compound & space group & system & experiment & functional & remark & result \\
\hline
Sb2S2Se & R-3m & at 3 GPa & - & r²SCAN+D3(BJ) & - & min. optical phonon freq. at Γ (imag. as negative) 60.35 cm^-1 \\
LaInO$_{3}$ & P6$_{3}$/mmc & - & - & r2SCAN & - & min. optical phonon freq. at Γ (imag. as negative) 70.89 cm^-1; mean electronic dielectric constant ε$_{∞}$ 4.179; long-wavelength index of refraction (isotropic average) 2.044; n$_{e}$ − n$_{o}$ -0.025 \\
Ca$_{2}$Co$_{2}$Ge$_{2}$C & C2/m & - & - & PET-OMat-S (machine-learned potential) & - & min. optical phonon freq. at Γ (imag. as negative) 113.8 cm^-1 \\
MgSe & P4$_{2}$/mnm & - & MgSe (halite type, Fm-3m): refractive index = 2.48 (at 589 nm); MgSe (rock-salt, Fm-3m): electronic permittivity = 5.95 & r2SCAN & - & min. optical phonon freq. at Γ (imag. as negative) 27.15 cm^-1; mean electronic dielectric constant ε$_{∞}$ 4.070; long-wavelength index of refraction (isotropic average) 2.018; n$_{e}$ − n$_{o}$ -0.003 \\
Al$_{4}$S$_{4}$TeSe & Imm2 & - & - & r2SCAN & - & min. optical phonon freq. at Γ (imag. as negative) 59.86 cm^-1; mean electronic dielectric constant ε$_{∞}$ 4.674; long-wavelength index of refraction (isotropic average) 2.162 \\
RuIrGa$_{2}$ & P4/mmm & - & - & PET-OMAD-S (machine-learned potential) & - & min. optical phonon freq. at Γ (imag. as negative) 101.7 cm^-1 \\
Y$_{3}$PtNi$_{2}$ & P4/mmm & - & - & HSE06 & - & min. optical phonon freq. at Γ (imag. as negative) 52.37 cm^-1 \\
Nb$_{5}$Mo & Cmmm & under uniaxial strain of -2.4% in the [010] direction & - & PBEsol & - & min. optical phonon freq. at Γ (imag. as negative) 125.5 cm^-1 \\
AlYO$_{3}$ & P2$_{1}$/m & - & AlYO3 (orthorhombic distorted perovskite (Pbnm), Pnma): electronic permittivity = 3.677 (single crystal, along a, 300 K, spectroscopic ellipsometry); AlYO3 (perovskite): refractive index = 1.94 (emission peak 347 nm) & r²SCAN+D3(BJ) & - & min. optical phonon freq. at Γ (imag. as negative) -304.1 cm^-1; mean electronic dielectric constant ε$_{∞}$ 3.412; long-wavelength index of refraction (isotropic average) 1.847 \\
In$_{2}$Ga$_{2}$AsP$_{2}$Sb & P2 & +2% (100) biaxial strain, out-of-plane dimension fixed & - & PBEsol & - & min. optical phonon freq. at Γ (imag. as negative) 55.14 cm^-1 \\
ScCuSnS₃ & P2₁/m & at the lattice parameters of YCuSnS₃ & - & SevenNet-l3i5 (machine-learned potential) & - & min. optical phonon freq. at Γ (imag. as negative) 43.96 cm^-1 \\
Ti5Pd & Cmmm & - & - & r2SCAN & - & min. optical phonon freq. at Γ (imag. as negative) 67.74 cm^-1 \\
CsH2As & C2 & - & - & PET-MAD-S 1.6+D3(BJ) (machine-learned potential) & - & min. optical phonon freq. at Γ (imag. as negative) 59.76 cm^-1 \\
As$_{2}$Se$_{3}$ & C2/m & under uniaxial strain of -3% in the [100] direction & - & PET-OMat-S+D3(BJ) (machine-learned potential) & - & min. optical phonon freq. at Γ (imag. as negative) 58.70 cm^-1 \\
Pb$_{5}$S$_{2}$Se$_{2}$Te & R3m & under uniaxial strain of +1% in the [0001] direction & - & PBEsol & - & min. optical phonon freq. at Γ (imag. as negative) 30.76 cm^-1 \\
Nb$_{3}$Ru & Immm & - & - & r2SCAN & - & min. optical phonon freq. at Γ (imag. as negative) 150.6 cm^-1 \\
Ta$_{2}$ZnAl & Amm2 & - & - & r2SCAN & - & min. optical phonon freq. at Γ (imag. as negative) 77.77 cm^-1 \\
TaMo$_{5}$ & Cmmm & 5 GPa & - & PBEsol & - & min. optical phonon freq. at Γ (imag. as negative) 166.6 cm^-1 \\
Ca$_{2}$MgN$_{6}$C$_{6}$O$_{6}$ & R$\bar{3}$ & - & - & PBEsol & - & min. optical phonon freq. at Γ (imag. as negative) 116.8 cm^-1; mean electronic dielectric constant ε$_{∞}$ 3.549; long-wavelength index of refraction (isotropic average) 1.884; n$_{e}$ − n$_{o}$ -0.337 \\
stannite Cu$_{2}$CdSnSe$_{4}$ & I$\bar{4}$2m & - & - & PBEsol & - & min. optical phonon freq. at Γ (imag. as negative) 45.43 cm^-1 \\
AgInCl₄ & I-4 & at 6 GPa & - & LDA & doubtful: it relaxed to a cell whose proportions differ from the given one's by over 8% & min. optical phonon freq. at Γ (imag. as negative) 37.21 cm^-1 \\
In2Ga3N5 & Imm2 & - & - & r2SCAN & - & min. optical phonon freq. at Γ (imag. as negative) 92.83 cm^-1; κ$_{l}$,avg (300 K) 56.82 W m⁻¹ K⁻¹; isotopically pure lattice thermal conductivity κ$_{pure}$ at 300 K, averaged over x, y and z 61.23 W m⁻¹ K⁻¹ \\
Sc$_{2}$TiZn & P4/mmm & - & - & MACE-MPA-0 (machine-learned potential) & - & min. optical phonon freq. at Γ (imag. as negative) 130.1 cm^-1 \\
In$_{2}$GaNSb$_{2}$ & P3m1 & - & - & PBEsol & - & min. optical phonon freq. at Γ (imag. as negative) 30.00 cm^-1 \\